With DFT-HSE06, we obtain for Cd2Zn3Te5 [I-4m2] (+3.6% shear strain between [100] and [001]) a theoretical band-gap energy of 1.7 eV. In the lab, Cd0.4Zn0.6Te (alloy, zinc blende, F-43m) shows an optical gap of 1.7 eV (film, direct; thermally evaporated, annealed at 400 C in Ar, UV-VIS-NIR spectroscopy).

Calculations on Al$_3$P$_2$Sb [Cm] (with the lattice vectors of Ga$_3$P$_2$Sb) with HISS yield a theoretical band-gap energy of 1.4 eV.

Calculations on the tin hafnium fluoride Sn$_2$HfF$_8$ [C2/m] with DD-r2SCANH+SOC yield a theoretical band-gap energy of 6.8 eV.

With HSEsol, we obtain for TiCuAl2 [P4/mmm] a theoretical band-gap energy of 0.0 eV.

With DFT-HSE06, we obtain for Sr$_2$Bi$_2$O$_2$S$_3$ [C2/m] a theoretical band-gap energy of 2.1 eV.

Calculations on orthorhombic tridymite (SiO$_2$) [C222$_1$] (+1.6% [100] uniaxial strain, lateral dimensions fixed) with DFT-r2SCAN yield a theoretical band-gap energy of 6.3 eV. When unstrained SiO2 (quartz, P3121) is measured, the band gap is 9.0 eV (approximate).

With DFT-HSE06, we obtain for Sb$_2$SO$_6$ [C2/c] ((010)-plane biaxial strain: -1.5%) a theoretical band-gap energy of 4.3 eV.

With B3PW91, we obtain for PF$_3$ [Ama2] a theoretical band-gap energy of 7.7 eV.

With HISS, we obtain for the titanium aluminum carbide Ti$_6$Al$_2$C [P4/mmm] a theoretical band-gap energy of 0.0 eV.

With DFT-r2SCAN, we obtain for the titanium silicide Ti$_3$Si [Pmmn] a theoretical band-gap energy of 0.0 eV.

Calculations on chalcopyrite MgSiAs$_2$ ((100)-plane biaxial strain: -0.8%) with DFT-HSE06 yield a theoretical band-gap energy of 1.8 eV. When unstrained MgSiAs2 (I-42d) is measured, the band gap is 1.83 eV.

With DFT-r2SCAN, we obtain for the thallium indium telluride TlInTe$_2$ [I-4m2] a theoretical band-gap energy of 0.6 eV. When TlInTe2 (I4/mcm) is measured, the band gap is 0.86 eV (indirect).

With DFT-r2SCAN, we obtain for GdCo2Ge2 [I4/mmm] (remark: not the ground state) a theoretical band-gap energy of 0.0 eV.

With DFT-HSE06, we obtain for wurtzite BeO [P63mc] (at 2 GPa) a theoretical band-gap energy of 9.6 eV. As measured, BeO (P63mc) at ambient pressure has a band gap of 10.6 eV.

Calculations on the hafnium titanium sulfide HfTi$_2$S$_6$ [P-31m] with HLE16 yield a theoretical band-gap energy of 0.5 eV.

Calculations on the Mg-Pd-Al compound Mg$_5$PdAl [P4/mmm] with PBEsol+SOC yield a theoretical band-gap energy of 0.0 eV.

Calculations on In2Se [C2/m] (on the lattice of In2Te) with HSEsol yield a theoretical band-gap energy of 0.0 eV.

Calculations on Hf2Nb3Pt [R-3m] with HSEsol yield a theoretical band-gap energy of 0.0 eV.

Calculations on the beryllium cadmium mercury sulfide Be$_2$CdHgS$_4$ [I-4] with DFT-HSE06 yield a theoretical band-gap energy of 2.9 eV.

Calculations on BaSr2ZnSi2O8 [P-3m1] (-0.75% biaxial strain in the (11-20) plane) with DFT (LDA) yield a theoretical band-gap energy of 4.5 eV.

With MS1, we obtain for ZrInGa2 [I-4m2] (on the lattice of ZrInAl2) a theoretical band-gap energy of 0.0 eV.

With DFT-HSE06, we obtain for MgHgO2 [R-3m] (-1% uniaxial strain along [1-100]) a theoretical band-gap energy of 3.2 eV.

Calculations on Pt2CuZn [I4/mmm] with r2SCAN+SOC yield a theoretical band-gap energy of 0.0 eV.

With DFT-HSE06, we obtain for the Ti-Pt-Hg compound TiPtHg [P4/nmm] a theoretical band-gap energy of 0.0 eV.